Compound; Space group; Case; observed; Theory; Remark; Highest-frequency Γ mode without LO–TO splitting [cm-1]
Ga4TeSeS2; Fmm2, #42; -; -; MACE-MPA-0 (machine-learned potential); without LO-TO splitting; 338
Mg2CdZnO4; Pm; +2% biaxial strain in the (001) plane; -; PBEsol; without LO-TO splitting; 560
PbSi3C4; P3m1, #156; -0.75% [11-20] uniaxial strain; -; GFN1-xTB (tight binding); without LO-TO splitting; 861
Hf2S3Se; -; freestanding sheet, uniaxially strained in-plane by +1.5%, normal to a shortest lattice vector; -; PET-OMat-S+D3(BJ) (machine-learned potential); without LO-TO splitting; 314
Sn2SSe; P4/mmm; -; -; WC; without LO-TO splitting; 100
Li2VNbO6; R3; -; -; PET-OMat-S (machine-learned potential); without LO-TO splitting; 861
K2Na3Br5; I4/mmm, #139; -; -; r2SCAN; without LO-TO splitting; 197
wurtzite AlN; P63mc; -1.6% biaxial strain in the (0001) plane; AlN (F-43m): highest zone-centre phonon = 646 cm⁻¹ (film, infrared spectroscopic ellipsometry); LDA; without LO-TO splitting; 747
MgZnSbI; P3m1, #156; -; -; SevenNet-0 (machine-learned potential); "doubtful: it relaxed to a cell whose proportions differ from the given one's by over 8%; without LO-TO splitting"; 251
CrSe2; P-3m1; -; -; optB88-vdW; without LO-TO splitting; 242
PtS2; P-3m1, #164; -; PtS2 (P-3m1): highest zone-centre phonon = 343 cm⁻¹ (film, Raman); r²SCAN+rVV10; "doubtful: it relaxed to a cell whose proportions differ from the given one's by over 8%; without LO-TO splitting"; 344
ZrSe2; -; sheet, +2.4% uniaxial strain along a shortest lattice vector, other dimensions held; -; PBE; without LO-TO splitting; 243
SnSe; -; freestanding sheet; -; PBEsol; without LO-TO splitting; 198
SnO2; P42/nmc; -; SnO2 (rutile, P42/mnm): highest zone-centre phonon = 779.5 cm⁻¹ (powder, 80 K, Raman spectroscopy); r2SCAN; without LO-TO splitting; 736
RhNiAl2; P4/mmm, #123; -; -; PBE; without LO-TO splitting; 385
GeSi2; P3m1; -3% uniaxial strain along [0001]; -; PBEsol; without LO-TO splitting; 496
LaYNb2O8; C2, #5; -; -; MACE-MPA-0 (machine-learned potential); without LO-TO splitting; 767
thortveitite-type In2Ge2O7; -; +0.5% [001] uniaxial strain; -; PET-OMat-S (machine-learned potential); without LO-TO splitting; 951
Ag2TaSbO6; R-3, #148; -; -; PBE; without LO-TO splitting; 819
CdTiSb2; R3m, #160; -; -; PET-OMAD-S (machine-learned potential); without LO-TO splitting; 233
In3AlPAs3; P3m1, #156; -; -; CHGNet 0.3.0 (machine-learned potential); without LO-TO splitting; 312
Ir2GeSi2; I4/mmm, #139; -; -; MACE-MPA-0 (machine-learned potential); without LO-TO splitting; 469
In; R-3m; -; -; MACE-MPA-0 (machine-learned potential); without LO-TO splitting; 79
Bi2O2Se; I4/mmm; at 3 GPa; -; MACE-MPA-0 (machine-learned potential); without LO-TO splitting; 430